First-principles data

ordered PtIn1.5Al0.5 (space group Ibam); r²SCAN; volume 20.7 Å³/atom
Si2Sb2Te (space group P-6m2); r2SCAN+rVV10; volume 26.4 Å³/atom
Lu5Cu3O12 (space group I213); r2SCAN+U; volume 12.6 Å³/atom
Zr2Fe3Al (space group P63/mmc); GGA-PBEsol; volume 14.3 Å³/atom
NiRhTe4 (space group P21/c); r²SCAN; volume 22.7 Å³/atom
FeIn2Si (space group P4/nmm); r²SCAN; volume 18.4 Å³/atom
Sc2Ag3Ge3 (space group Amm2); r²SCAN; volume 18.3 Å³/atom
La3NiO4 (space group R-3m); r²SCAN; volume 16.4 Å³/atom
Mn2VS3 (space group P63/mcm); r2SCAN+rVV10; volume 16.5 Å³/atom
CsYSn4S10 (space group Cm); r2SCAN+rVV10; volume 32.1 Å³/atom
YMg3P3 (space group P-31m); r2SCAN+rVV10; volume 21.9 Å³/atom
bismuth orthoborate (space group R3m); r2SCAN+rVV10; volume 11.9 Å³/atom; vs measured: BiBO3 (P21/c): volume 13.07 Å³/atom (diffraction)
YB2C2 (space group P4/mbm); r²SCAN; volume 10.2 Å³/atom
NiFeAl2S5 (space group Cm); r2SCAN+rVV10; volume 16.9 Å³/atom
LiBe2AlO4 (space group R-3m); r²SCAN; volume 7.5 Å³/atom
La2PtO5 (space group P21/c); r²SCAN; volume 14.5 Å³/atom
CrC3O6 (space group P-1); r2SCAN+U+rVV10; volume 10.4 Å³/atom
LiWN2 (space group P63/mmc); r²SCAN; volume 9.7 Å³/atom
Ca2LaGaS5 (space group Pnma); r²SCAN; volume 23.4 Å³/atom
CuAlSn2O6 (space group P1); r2SCAN+rVV10; volume 11.7 Å³/atom
Sm2MgO4 (space group Pbam); r2SCANh; volume 13.1 Å³/atom
Mo5P3 (space group Amm2); r2SCAN+rVV10; volume 14.7 Å³/atom
GdCu3O3 (space group P2/c); r2SCAN+rVV10; volume 14.2 Å³/atom
Be4AlO4N (space group R-3m); r2SCANh; volume 7.2 Å³/atom